Computed values

Calculations on MoSTe [P6$_{3}$mc] with GW (G0W0 from PBE) yield a calculated E$_{gap}$ of 0.8 eV. Calculations on ScTaCoSi2 [C2/m] (at 8 GPa) with DFT (r2SCAN) yield a mean atomic volume of 14 A^3/atom. When LaAl2 (Fd-3m) is measured, the band gap is 0 eV (a metal, no gap). With hybrid DFT (HSE06), we obtain for cubic Laves phase lanthanum dialuminide a calculated E$_{gap}$ of 0.0 eV. With r2SCAN+D3(BJ), we obtain for BaAs$_{2}$F$_{8}$ [C2/m] a formation energy of -2.8 eV atom⁻¹. With DFT (LDA), we obtain for Ti3MoPd2 [P-3m1] (at 16 GPa) a DOS within ~0.4 eV of E$_{F}$ of 0.962 states/eV per atom. Calculations on NbCo$_{2}$ [P6$_{3}$/mmc] with PBEsol+DMFT yield a largest long-lived d-shell local moment in the paramagnetic state of 0.318 Bohr magnetons, a maximum instantaneous local moment of a d shell of 1.753 Bohr magnetons and a quasiparticle mass enhancement of 1.415. With HISS, we obtain for CoSnF$_{6}$ [I4/m] (AFM stacking of FM (110) layers) a largest on-site spin moment of 2.744 Bohr magnetons. With HSEsol, we obtain for NbMoCr$_{3}$C$_{2}$ [Cm] (uniaxially strained by +2% along [001]) (remark: doubtful: the average over energy may be far from the value at the Fermi level itself, and can even change the other way) a DOS within ~0.2 eV of E$_{F}$ of 0.436 states/eV per atom. Calculations on HfWO4 [I41md] with TPSS yield a DOS within ~0.4 eV of E$_{F}$ of 0.385 states/eV per atom. Calculations on HfTi2Mo2N5 [R-3m] with DFT (PBEsol) yield a formation energy of -1.2 eV atom⁻¹. With hybrid DFT (HSE06), we obtain for V$_{2}$PdLi [P4/mmm] (remark: doubtful) an average Fermi velocity of 4.435 10⁵ m/s. With DFT (PBEsol), we obtain for VMnCoGe [P4mm] a mean atomic volume of 12 A^3/atom. With DFT (r2SCAN), we obtain for rhombohedral perovskite lanthanum gallate (sheared by +1.8% between the [0001] and [1$\bar{1}$00] axes) an energy relative to the unstrained structure of 1.006 meV/atom and a shearing stress of 1.482 GPa. Calculations on MgNbFeAl [F$\bar{4}$3m] with DFT (PBEsol) (remark: doubtful) yield a mean electronic dielectric constant ε$_{∞}$ of 32.00 and an orientationally averaged refractive index in the long-wavelength limit of 5.657. Calculations on Ti3Co2Ni [C2/c] (-0.75% uniaxial strain along [001]) with DFT (PBEsol) yield a DOS within ~0.4 eV of E$_{F}$ of 0.732 states/eV per atom, an energy relative to the unstrained structure of 0.556 meV/atom and an axial stress under uniaxial loading (tensile positive) of -1.573 GPa. With PET-MAD-S 1.6 (machine-learned potential), we obtain for Ba$_{2}$Pt$_{2}$Pd$_{2}$Sb$_{3}$ [I$\bar{4}$m2] a softest optical mode frequency at q = 0 (negative if unstable) of 41.96 1/cm. Calculations on Co$_{2}$PtPd [P4/nmm] with DFT (LDA) yield a bulk modulus B$_{0}$ of 258 GPa. With vdW-DF3-opt1, we obtain for TaTi$_{2}$ [P6$_{3}$/mmc] a DOS within ~0.4 eV of E$_{F}$ of 1.655 states/eV per atom. Calculations on AgSeO₃ [C2/m] with DFT (LDA) yield a mean atomic volume of 14 A^3/atom. With HISS, we obtain for Cu₂UF₆ [P321] a largest on-site spin moment of 1.694 Bohr magnetons. Calculations on Pb$_{3}$Ge$_{5}$ [R3m] (using the Sn$_{3}$Ge$_{5}$ cell parameters) with mBEEF yield a calculated E$_{gap}$ of 0.0 eV. Calculations on V$_{3}$HgN$_{2}$ [P6$_{3}$/mmc] with DFT (r2SCAN) yield a DOS within ~0.4 eV of E$_{F}$ of 0.711 states/eV per atom. With DFT (r2SCAN), we obtain for BePbPSb [Cc] (using the BeSnPSb cell parameters) an average distance from each atom to its closest neighbor of 2.332 Å and a Pb-site bond length averaged over the 4 nearest neighbours of 2.741 Å. Calculations on Ba$_{3}$In$_{2}$O$_{6}$ [I4/mmm] (uniaxially strained by -0.75% along [100]) with optB88-vdW yield a conduction-band effective mass of 0.30 m0. With hybrid DFT (HSE06), we obtain for Ag2HgGeS4 [I-42m] a formation energy of -0.3 eV atom⁻¹. With rev-vdW-DF2, we obtain for ordered Mo$_{0.25}$W$_{0.75}$Te$_{2}$ [Imm2] ((010) biaxial strain, ε = +1%) (remark: doubtful) a conduction-band effective mass of 0.48 m0. Measurements on Ta3Sn (Pm-3n) find a volume of 18.36 Å³/atom (diffraction). With DFT (PBEsol), we obtain for Ta$_{3}$Sn [Pm$\bar{3}$n] a mean atomic volume of 18 A^3/atom. With TASK, we obtain for MnTcF6 [Fm-3m] (spins ferromagnetic) (remark: doubtful) a conduction-band effective mass of 6.79 m0. With PET-OMAD-S (machine-learned potential), we obtain for Al$_{6}$N$_{5}$P [R3] a bulk modulus B$_{0}$ of 164 GPa. With hybrid DFT (HSE06), we obtain for Y$_{5}$CoPd$_{4}$ [P4/mmm] (using the Y$_{5}$CoAg$_{4}$ cell parameters) a magnetic moment per atom of 0.1 μB/atom. With PBEsol+D3(BJ), we obtain for ordered In$_{0.25}$Al$_{0.75}$Te [P6$_{3}$mc] a harmonic mean of the directional hole effective masses of 0.270 m0. Calculations on HfMo3N4 [C2/m] with PET-OMAD-S (machine-learned potential) yield a bulk modulus B$_{0}$ of 314 GPa.